First-principles data

With DFT (r2SCAN), we obtain for molybdenum (+2% [111] uniaxial strain) a volume of 15.7 Å³/atom. As measured, unstrained Mo (Im-3m) has a volume of 15.58 Å³/atom (diffraction).
With SevenNet-l3i5 (machine-learned potential), we obtain for TaP (P-6m2) a volume of 16.0 Å³/atom.
Calculations on indium(I) iodide (Cmcm, no. 63) (under 3 GPa pressure) with DFT (PBEsol) yield a volume of 31.2 Å³/atom. When InI (Cmcm) at ambient pressure is measured, the volume is 37.20 Å³/atom (diffraction).
Calculations on Nb$_2$Fe$_2$SbAs (P$\bar{4}$m2, no. 115) with DFT (PBEsol) yield a volume of 16.0 Å³/atom.
With DFT (PBEsol), we obtain for AuCu3-type YIn$_3$ (under biaxial strain of +1.5% in the (001) plane) a volume of 24.3 Å³/atom. Experiment gives unstrained YIn3 (Pm-3m) a volume of 24.33 Å³/atom (diffraction).
Calculations on TaMo$_2$ (P$\bar{3}$m1, no. 164) with DFT (PBE) yield a volume of 16.6 Å³/atom.
With DFT-LDA, we obtain for Ti2AlC MAX phase (P63/mmc) (at 10 GPa) a volume of 12.5 Å³/atom.
Calculations on lithium metaborate (I$\bar{4}$2d, no. 122) (under biaxial strain of +0.75% in the (001) plane) with PET-OMAD-S (machine-learned potential) yield a volume of 7.2 Å³/atom. Experiment gives unstrained LiBO2 (P21/c) a volume of 9.26 Å³/atom (diffraction).
Calculations on ZrInN$_2$ (P4/mmm, no. 123) (m/n superlattice, m = 1, n = 1) with MACE-MPA-0 (machine-learned potential) yield a volume of 12.8 Å³/atom.
Calculations on ScAl$_2$N$_3$ (I$\bar{4}$m2, no. 119) with SevenNet-0 (machine-learned potential) yield a volume of 11.9 Å³/atom.
With PBEsol+D3(BJ), we obtain for antiperovskite K$_3$OI (under 6 GPa pressure) a volume of 23.2 Å³/atom. Experimentally, K3OI (Pm-3m) at ambient pressure has a volume of 29.49 Å³/atom (diffraction).
Calculations on Y2C (R-3m) (at 4.5 GPa) with PET-OMAD-S (machine-learned potential) yield a volume of 20.5 Å³/atom. Measurements on Y2C (R-3m) at ambient pressure find a volume of 22.71 Å³/atom (diffraction).
Calculations on fluorite-type AuIn$_2$ (+1% [110] uniaxial strain) with DFT (PBE) yield a volume of 25.0 Å³/atom. Experiment gives unstrained AuIn2 (Fm-3m) a volume of 22.91 Å³/atom (diffraction).
Calculations on PbFCl-type BaFI with DFT (r2SCAN) yield a volume of 29.2 Å³/atom. When it is measured, the volume is 28.74 Å³/atom (diffraction).
Calculations on Ni$_4$GeSi$_3$ (R3, no. 146) with DFT (PBEsol) yield a volume of 11.5 Å³/atom.
Calculations on TiNbRu$_2$ (P4/mmm, no. 123) with SevenNet-l3i5 (machine-learned potential) yield a volume of 15.3 Å³/atom.
Calculations on α-MgH2 (P42/mnm) (+1% uniaxial strain along [110]) with PET-OMAD-S (machine-learned potential) yield a volume of 10.1 Å³/atom. When unstrained MgH2 (P42/mnm) is measured, the volume is 10.27 Å³/atom (diffraction).
Calculations on GaAlN2 (P4/nmm) with DFT (PBEsol) yield a volume of 8.9 Å³/atom.
Calculations on C15 SrIr$_2$ with DFT (PBEsol) yield a volume of 18.6 Å³/atom.
With DFT-LDA, we obtain for platinum (-0.8% [110] uniaxial strain) a volume of 14.7 Å³/atom. When unstrained Pt (Fm-3m) is measured, the volume is 15.08 Å³/atom (diffraction).
With DFT (r2SCAN), we obtain for TiHfCAs (P3m1, no. 156) a volume of 14.7 Å³/atom.
With AM05, we obtain for TiTa2Al (P4/mmm) a volume of 16.6 Å³/atom.
Calculations on CsNaS (P4/nmm, no. 129) (under 1.5 GPa pressure) with DFT-LDA yield a volume of 26.3 Å³/atom. Measurements on CsNaS (P4/nmm) at ambient pressure find a volume of 30.43 Å³/atom (diffraction).
Calculations on rock-salt BaSe (Fm-3m) (-2% biaxial strain in the (001) plane) with SevenNet-0+D3(BJ) (machine-learned potential) yield a volume of 34.5 Å³/atom. Experimentally, unstrained BaSe (Fm-3m) has a volume of 35.94 Å³/atom (diffraction).